First-principles data

Q: What does LDA give for Cd2BaS3 (space group Immm) (remark: without LO-TO splitting)?
A: The highest zone-center phonon frequency is 287 cm⁻¹.

Task: estimate the rVV10 result for SnZrS2Te2 (space group P3m1) (-1.5% [11-20] uniaxial strain) (remark: without LO-TO splitting).
Answer: highest zone-center phonon frequency 286 cm⁻¹

Task: estimate the HSE06 result for Ca2SrSiCl2 (space group Immm).
Answer: theoretical smallest direct gap 0.525 eV

Task: estimate the PBEsol result for Ti4SiN3 (space group R-3m).
Answer: density 5.031 g/cm³, mean distance to the nearest neighbour 2.150 Å, lattice constant a 2.964 Å, lattice constant c 34.05 Å and mean distance from the Si site to its 6 nearest neighbours 2.710 Å

Q: What does r²SCAN give for LuLiC (space group F-43m)?
A: The hole mass (harmonic mean over directions) is 0.844 m_e.

Q: What does PET-OMAD-S (machine-learned potential) give for Ti6P (space group P-31m)?
A: The lowest optical phonon at the zone centre (negative if imaginary) is 56.96 cm⁻¹.

Q: What does r²SCAN give for CdZnMg2Te4 (space group Pm)?
A: The theoretical band gap is 2.03 eV.

Task: estimate the r²SCAN result for BiAlBa2O6 (space group Fm-3m).
Answer: lowest optical phonon at the zone centre (negative if imaginary) 113.6 cm⁻¹

Q: What does DD-PBE0 give for MoCs2OBr5 (space group I4mm)?
A: The largest spin moment on one atom is 0.492 μB.

Task: estimate the Stillinger-Weber (force field) result for CdHg3ZnSe5 (space group Imm2) (at 8 GPa).
Answer: volume 23.9 Å³ per atom

When unstrained Ag2O3 (Fdd2) is measured, the volume is 12.36 Å³/atom (diffraction).
Task: estimate the HSE06 result for Ag2O3 (space group Fdd2) (biaxial ε_∥ = -1%, (100) plane).
Answer: volume 12.5 Å³ per atom

Q: What does r²SCAN give for LuCaS2 (space group P4/mmm)?
A: The density of states within about 0.2 eV of the Fermi level is 0.252 states/eV per atom, the mean Fermi velocity is 8.768 10⁵ m/s, the Drude plasma energy (mean over directions) is 5.194 eV, the Drude plasma energy (in the basal plane) is 5.290 eV, the Drude plasma energy (along c) is 4.995 eV and the resistivity times mean free path, ρλ (mean over directions) is 16.78 10⁻¹⁶ Ω m².

Q: What does HSE06 give for ZnRa2SO6 (space group Fm-3m) (remark: doubtful)?
A: The theoretical band gap is 1.17 eV.

Task: estimate the r²SCAN result for Rb2CuAgZn2Se4 (space group C2/m) (-2.4% uniaxial strain along [100]) (remark: without LO-TO splitting).
Answer: highest zone-center phonon frequency 312 cm⁻¹

Q: What does LDA give for GaPtMo6 (space group Pm-3)?
A: The formation energy is -0.18 eV per atom.

Q: What does optB88-vdW give for Sc3MgO (space group Pm-3m)?
A: The density of states within about 0.2 eV of the Fermi level is 0.551 states/eV per atom, the shear modulus (Hill average) is 59.53 GPa, the Young's modulus (Hill average) is 145.4 GPa, the elastic constant C11 is 149.6 GPa, the elastic constant C12 is 55.57 GPa and the elastic constant C44 is 69.70 GPa.

Q: What does PBEsol give for Sn2Ge3Se2TeS2 (space group Cm)?
A: The hole mass (harmonic mean over directions) is 0.173 m_e and the highest zone-centre vibration of the computed cell is 216.8 cm⁻¹.

Q: What does PET-OMAD-S (machine-learned potential) give for Ti2VHfN4 (space group Cmmm)?
A: The bulk modulus is 260 GPa.

Task: estimate the HSE06 result for CrGe2 (space group Fmmm).
Answer: highest zone-centre vibration of the computed cell 329.3 cm⁻¹

Task: estimate the SCAN result for NiTiHfSi3 (space group Amm2) (remark: doubtful: it includes the strain energy of another functional's geometry).
Answer: formation energy -0.47 eV per atom

Q: What does r²SCAN+D3(BJ) give for 1T-ZrTe2 (space group P-3m1) (+3% uniaxial strain along [1-100]) (remark: without LO-TO splitting)?
A: The highest zone-center phonon frequency is 212 cm⁻¹.

Q: What does r²SCAN+rVV10 give for SnPb2Br6 (space group R-3m) (under 3 GPa)?
A: The lowest optical phonon at the zone centre (negative if imaginary) is 25.08 cm⁻¹.

Task: estimate the PET-OMAD-S (machine-learned potential) result for CoSi2 (space group I4/mcm) (under 1.5 GPa) (remark: without LO-TO splitting).
Answer: highest zone-center phonon frequency 430 cm⁻¹

Q: What does HSE06 give for Tl2MgSiSe4 (space group I-42m) (biaxial ε_∥ = -1%, (001) plane)?
A: The theoretical smallest direct gap is 1.234 eV, the energy relative to the unstrained cell is 0.934 meV/atom and the mean in-plane stress, positive in tension is -0.555 GPa.

Task: estimate the PBEsol result for Zn2Cd4SeS3Te2 (space group C2).
Answer: transverse speed of sound in a polycrystal 1.811 km/s and elastic Debye temperature 204.7 K

Task: estimate the PET-OMat-S (machine-learned potential) result for RuTi6Te2 (space group P-62m).
Answer: elastic constant C44 45.33 GPa, Poisson's ratio (Hill average) 0.360, longitudinal speed of sound in a polycrystal 4.915 km/s, transverse speed of sound in a polycrystal 2.300 km/s and elastic Debye temperature 294.1 K

Task: estimate the HSE06+D3(BJ) result for Ba2GeI6 (space group R-3m).
Answer: mean electron effective mass 0.43 electron masses

Task: estimate the LDA result for Mg2Zn2STe3 (space group Pmm2).
Answer: theoretical smallest direct gap 1.067 eV

Task: estimate the HSE06 result for chalcopyrite ZnSiSb2 (biaxial ε_∥ = -0.5%, (100) plane).
Answer: lattice constant c 11.88 Å, density 5.099 g/cm³, mean distance to the nearest neighbour 2.598 Å, shortest distance from Zn to its first shell of neighbours 2.640 Å, longest distance from Zn to its first shell of neighbours 2.641 Å and strain normal to the (100) plane 0.444 %

Task: estimate the HSE06 result for Ca6Se5 (space group C2/m).
Answer: density 3.411 g/cm³, mean distance to the nearest neighbour 2.953 Å, lattice constant a 7.235 Å, lattice constant b 12.53 Å, lattice constant c 7.236 Å and β of the conventional cell 109.5 °

Q: What does HSE06+D3 give for GaBr2I (space group P-1) (under 4 GPa)?
A: The longest distance from Ga to its first shell of neighbours is 2.277 Å and the change in volume is -25.17 %.

In the lab, ZnTe (F-43m) shows a band gap of 2.26 eV (298 K).
Q: What does revTPSS give for zinc-blende ZnTe?
A: The theoretical band gap is 1.53 eV.